Simulation summary

Crystal	Symmetry	System	Theory	Remark	Result	experiment
Lu3As2Se	P-3m1	-	HSE03	-	electronic density of states near the Fermi level (within about 0.2 eV) 0.212 states/eV per atom	-
ZnPt₄Hf₂Mg	R3̄m	+2.4% uniaxial strain along [0001], other dimensions held	PBEsol	-	electronic density of states near the Fermi level (within about 0.2 eV) 0.501 states/eV per atom; strain-induced change in total energy 7.107 meV per atom; axial stress under uniaxial loading (tensile positive) 5.419 GPa	-
D022 VPt3	I4/mmm	+2.4% biaxial strain in the (001) plane	PBEsol	-	electronic density of states near the Fermi level (within about 0.2 eV) 0.962 states/eV per atom; average Fermi velocity 2.801 10⁵ m/s; degree of spin polarisation around E_F 20.18 %; max. atomic spin moment m_s 0.304 μB; strain-induced change in total energy 16.75 meV per atom; half-trace of the in-plane stress tensor (compression negative) 7.729 GPa	unstrained VPt3 (phase not stated): ordered moment = 1 μB (for V, 1.7 K, atomically ordered)
VW₂S₄Te₂	P3m1	-	HSE06+D3(BJ)	-	electronic density of states near the Fermi level (within about 0.2 eV) 0.079 states/eV per atom; degree of spin polarisation around E_F -73.02 %; max. atomic spin moment m_s 0.954 μB	-
VCdO₃	I4/mcm	-	r2SCAN	-	electronic density of states near the Fermi level (within about 0.2 eV) 0.346 states/eV per atom; degree of spin polarisation around E_F 99.99 %; max. atomic spin moment m_s 1.045 μB	-
Zn₄RuMn	Immm	-	HSE12	not the ground state	electronic density of states near the Fermi level (within about 0.2 eV) 0.197 states/eV per atom; degree of spin polarisation around E_F -7.98 %; max. atomic spin moment m_s 4.414 μB	-
Nb₂SiC	P6₃/mmc	-	AM05	-	electronic density of states near the Fermi level (within about 0.2 eV) 0.354 states/eV per atom	-
Mo₂TiHfSi₄	Pmm2	at 6 GPa	AM05	-	electronic density of states near the Fermi level (within about 0.2 eV) 0.438 states/eV per atom	-
ZrRh6Au2	Immm	-	PBEsol	-	electronic density of states near the Fermi level (within about 0.2 eV) 1.248 states/eV per atom	-
BiSc₅Se₄	Immm	+0.5% biaxial strain in the (001) plane	r2SCAN	-	electronic density of states near the Fermi level (within about 0.2 eV) 0.563 states/eV per atom; strain-induced change in total energy 0.508 meV per atom; half-trace of the in-plane stress tensor (compression negative) 0.719 GPa	-
FeMn₂As	F4̄3m	+2% biaxial strain in the (110) plane	BEEF-vdW	doubtful	electronic density of states near the Fermi level (within about 0.2 eV) 0.731 states/eV per atom; average Fermi velocity 1.690 10⁵ m/s; degree of spin polarisation around E_F 97.39 %; max. atomic spin moment m_s 2.696 μB	-
SnMn₃	P6₃/mmc	-	PBEsol	-	electronic density of states near the Fermi level (within about 0.2 eV) 1.042 states/eV per atom; degree of spin polarisation around E_F 23.21 %; max. atomic spin moment m_s 1.660 μB	ordered moment = 3 μB (for Mn, by neutron diffraction)
Hf3Zr3Ta2N2	Fmmm	-	PBEsol	-	electronic density of states near the Fermi level (within about 0.2 eV) 0.585 states/eV per atom; arithmetic mean of the Voigt and Reuss shear moduli 95.57 GPa; polycrystalline Young's modulus (Hill) 242.3 GPa; Poisson's ratio (Voigt–Reuss–Hill average) 0.268; longitudinal sound velocity v_l (polycrystalline) 5.125 km s⁻¹; polycrystalline shear wave velocity 2.887 km s⁻¹	-
Co₄Mn₂SiGe	P4/mmm	+2% biaxial strain in the (001) plane	PBEsol	-	electronic density of states near the Fermi level (within about 0.2 eV) 0.316 states/eV per atom; degree of spin polarisation around E_F 96.83 %; max. atomic spin moment m_s 3.053 μB; strain-induced change in total energy 7.555 meV per atom; half-trace of the in-plane stress tensor (compression negative) 5.778 GPa	-
RuNiIr₆	Cmmm	-1.2% biaxial strain in the (001) plane	PBEsol	doubtful: the average over energy may be far from the value at the Fermi level itself, and can even change the other way	electronic density of states near the Fermi level (within about 0.2 eV) 1.104 states/eV per atom	-
Ti2Te	P63/mmc	-	LDA (VWN)	-	electronic density of states near the Fermi level (within about 0.2 eV) 0.735 states/eV per atom	-
Ta9Ir	C2/m	+1% uniaxial strain along [010]	r2SCAN	-	electronic density of states near the Fermi level (within about 0.2 eV) 0.850 states/eV per atom; strain-induced change in total energy 1.047 meV per atom; axial stress under uniaxial loading (tensile positive) 1.887 GPa	-
Sn₂Ir	Fm3̄m	-0.8% biaxial strain in the (001) plane	BLYP	-	electronic density of states near the Fermi level (within about 0.2 eV) 0.488 states/eV per atom; average Fermi velocity 6.816 10⁵ m/s; strain-induced change in total energy 1.382 meV per atom; half-trace of the in-plane stress tensor (compression negative) -1.130 GPa	-
SnGaIrCa	Cmc2₁	-	HSE12s+SOC	-	electronic density of states near the Fermi level (within about 0.2 eV) 0.385 states/eV per atom	-
LaLuAsBi	R3m	-	r2SCAN+D4	-	electronic density of states near the Fermi level (within about 0.2 eV) 0.127 states/eV per atom	-
AgPd₈	I4/mmm	-	PBEsol	-	electronic density of states near the Fermi level (within about 0.2 eV) 1.795 states/eV per atom; arithmetic mean of the Voigt and Reuss shear moduli 56.76 GPa; polycrystalline Young's modulus (Hill) 155.1 GPa; single-crystal elastic constant C11 289.0 GPa; single-crystal elastic constant C12 117.3 GPa; single-crystal elastic constant C13 172.2 GPa	-
ZnZrMg	P4/nmm	+1.5% shear strain between [100] and [001]	PBEsol	-	electronic density of states near the Fermi level (within about 0.2 eV) 0.559 states/eV per atom; strain-induced change in total energy 0.794 meV per atom; shear component of the stress tensor 0.860 GPa	-
Ta₂WS₄Se₂	P6̄m2	-4.5% biaxial strain in the (0001) plane	LDA	-	electronic density of states near the Fermi level (within about 0.2 eV) 0.539 states/eV per atom	-
SnAg₅Sb	P4/mmm	-	PBEsol	-	electronic density of states near the Fermi level (within about 0.2 eV) 0.283 states/eV per atom	-